DFT results

Experimentally, CaGa2 (P63/mmc) has a formation enthalpy of -116 kJ/mol (give or take 0.05, at 298 K, by liquid-gallium solution calorimetry). AM05 predicts that CaGa2 (#166) (remark: doubtful: it includes the strain energy of another functional's geometry) has a formation enthalpy of -0.19 eV/atom.
WC gives AuO2Sr (#12) (-1.5% strain applied along the [010] axis) a computed bandgap energy of 1.53 eV.
PBEsol predicts that InGa3N4 (R3m) (on the lattice of InAl3N4) has a B_0 of 217 GPa.
When BaO5Ti2 (C2) is measured, the volume is 12.70 Å³/atom (293 K, diffraction). rigid-ion Morse (force field) gives BaO5Ti2 (#62) an average volume per atom of 13.8 A^3/atom.
MS1 gives L12 FePd3 (Pm-3m) (spins alternating (001) planes) an average volume per atom of 14.1 A^3/atom.
PBEsol gives Pd8SbP2 (C2/m) (+1.5% biaxial strain in the (100) plane, other dimensions held) a N(E) within ~0.4 eV of E_F of 0.405 states/eV per atom, a ΔE vs. the undeformed cell of 8.343 meV per atom and a ⟨σ_∥⟩ (tension positive) of 5.635 GPa.
HSE06 predicts that ErRbS2 (#166) (-1% strain applied along the [1-100] axis) has a highest spin moment of any atom of 2.963 μB.
SOGGA11 predicts that MgZrSe2 (P63/mmc) has a formation enthalpy of -1.40 eV/atom.
r²SCAN predicts that Co4GeMn2Si (#123) has a unit cell dimension a of 3.982 Å, a c of 5.645 Å, a density ρ of 8.281 g/cm³, a mean NN distance of 2.431 Å, a minimum distance from Co to its nearest neighbors of 2.421 Å and a distance from cobalt to the furthest atom in its first coordination sphere of 2.891 Å.
N12 predicts that Ni2AuSn4 (R-3m) has a N(E) within ~0.2 eV of E_F of 0.381 states/eV per atom.
r²SCAN gives InPS2Se2 (#1) an electron band mass of 1.03 mₑ.
In the lab, C26H18N4Ni (Cmc21) at ambient pressure shows a volume of 9.38 Å³/atom (150 K, diffraction). r2SCAN+rVV10 gives C26H18N4Ni (#36) (at 1 GPa) an average volume per atom of 8.5 A^3/atom.